Calculated properties

Formula; Symmetry; Theory; Result; observed
wurtzite beryllium telluride; -; r2SCANh; theoretical Eg 3.04 eV; BeTe (zincblende, F-43m): band gap = 2.7 eV
tetragonal NiPt; P4/mmm; r²SCAN; "density ρ 16.05 g/cm³; energy relative to the most stable decomposition products 33 meV/atom; atomisation energy per atom 5.27 eV per atom; D(EF) 0.96 per eV per atom"; -
Gd2VO2Se2; C2/m; HSE; "theoretical direct gap Eg^dir 2.42 eV; theoretical band gap in the presence of spin-orbit coupling 2.39 eV"; -
trigonal Hf6BiN2; P-31m; r²SCAN; V/N 19.1 Å3/atom; -
KCuSe; Pnma; r2SCAN+rVV10; bulk modulus B 26 GPa; -
trigonal Tl6W2TeO18; P321; r2SCAN+rVV10; "elastic shear modulus 35 GPa; Young modulus 97 GPa"; -
triclinic Bi2Mg6O9; P-1; r²SCAN; bulk modulus B 92 GPa; -
trigonal Ba6P2S3; P-3m1; HSE; theoretical Eg 1.86 eV; -